Computed values

- TaMo3Ru10Co2 (I4/mmm), at 7.5 GPa: r2SCAN meta-GGA atomic volume 13.4 Å³ per atom
- Ta2NbIr3Ga3 (Amm2), Amm2 order with 0% unlike pairs: PET-OMat-S (machine-learned potential) atomic volume 15.8 Å³ per atom
- tetragonal Rh5CuGa4 (P4/mmm): r2SCAN meta-GGA atomic volume 13.5 Å³ per atom
- α-cristobalite SiO2 (P4_12_12): mBEEF atomic volume 14.8 Å³ per atom [observed: volume = 14.36 Å³/atom (301 K, diffraction)]
- monoclinic TaWSe5 (C2/c): GAM atomic volume 25.9 Å³ per atom
- tetragonal Sr3PbS4 (P4/mmm): DFT-LDA atomic volume 25.7 Å³ per atom
- orthorhombic Hf3Ir2PdGaAl2 (Amm2): PET-MAD-S 1.6 (machine-learned potential) atomic volume 16.8 Å³ per atom
- tetragonal CeIrSn3 (I4mm): SevenNet-0 (machine-learned potential) (remark: doubtful: it relaxed to a cell whose proportions differ from the given one's by over 8%) atomic volume 25.3 Å³ per atom
- orthorhombic HRhS2 (Pmn2_1), +0.8% biaxial strain in the (010) plane: r2SCAN+D3(BJ) atomic volume 15.7 Å³ per atom
- cubic Pd3Mg7 (Im-3m): TM atomic volume 19.6 Å³ per atom
- triclinic Cd2SnPbPAs3 (P1), +3% biaxial strain in the (001) plane: PET-OMat-S (machine-learned potential) atomic volume 30.2 Å³ per atom
- trigonal RuNiCuAl2 (P3m1), at 3 GPa: r2SCAN meta-GGA atomic volume 13.7 Å³ per atom
- MgC2 (P42/mnm): MS2 atomic volume 12.6 Å³ per atom
- hexagonal LiO (P6_3/mmc), started as P63/mmc: r2SCAN meta-GGA atomic volume 7.9 Å³ per atom [observed: volume = 8.47 Å³/atom (diffraction)]
- orthorhombic BaAg4Se3 (Cmcm): DFT (PBEsol) atomic volume 22.9 Å³ per atom
- Mg4Pt3Hg (P4/mmm): PET-OMat-S (machine-learned potential) atomic volume 17.0 Å³ per atom
- C5N4 (R3c), +2% biaxial strain in the (11-20) plane: r2SCAN+D3(BJ) atomic volume 14.3 Å³ per atom
- tetragonal Pd12NiSn3 (P4/mmm): DFT (PBEsol) atomic volume 15.2 Å³ per atom
- monoclinic Pb2TeSe6 (C2/m): r2SCAN+rVV10 atomic volume 27.8 Å³ per atom
- monoclinic C3HClTe3 (P2_1/c), at 4 GPa: r2SCAN+D3(BJ) atomic volume 19.3 Å³ per atom
- hexagonal Ta3Ir3Ge2Si (P-62m): PET-OMat-S (machine-learned potential) atomic volume 15.5 Å³ per atom
- tetragonal V5Si3: r2SCAN meta-GGA atomic volume 12.8 Å³ per atom [observed: volume = 13.21 Å³/atom (diffraction)]
- orthorhombic Rb2SnSb2 (Ibam): r2SCAN meta-GGA atomic volume 43.9 Å³ per atom
- Ba4TiRuO8 (Cmmm), -1% uniaxial strain along [010]: HSE06 hybrid DFT atomic volume 15.2 Å³ per atom
- rhombohedral Zn2Pb3S3Se2 (R-3m): PET-OMat-S (machine-learned potential) atomic volume 23.6 Å³ per atom
- orthorhombic MgAg2TeSe4 (Imma), +0.5% biaxial strain in the (010) plane: r2SCAN meta-GGA atomic volume 22.5 Å³ per atom
- orthorhombic ZrMoSi (Pnma), -1% biaxial strain in the (100) plane: r2SCAN meta-GGA atomic volume 16.7 Å³ per atom
- stillwellite-type PbBPO5, +1.2% biaxial strain in the (10-10) plane: PET-OMat-S (machine-learned potential) atomic volume 12.5 Å³ per atom [observed: unstrained PbBPO5 (P3121): volume = 11.55 Å³/atom (diffraction)]
- orthorhombic RhAgCu5Al (Pmm2): SevenNet-l3i5 (machine-learned potential) atomic volume 13.3 Å³ per atom
- monoclinic Co4Pd3Mn2 (C2/m): DFT (PBEsol) atomic volume 12.6 Å³ per atom
- rhombohedral Cd3Zn2Se3Te2 (R3m), at 2 GPa: MACE-MPA-0 (machine-learned potential) atomic volume 23.1 Å³ per atom
- orthorhombic C2HCl5 (Pnma): rVV10 atomic volume 20.6 Å³ per atom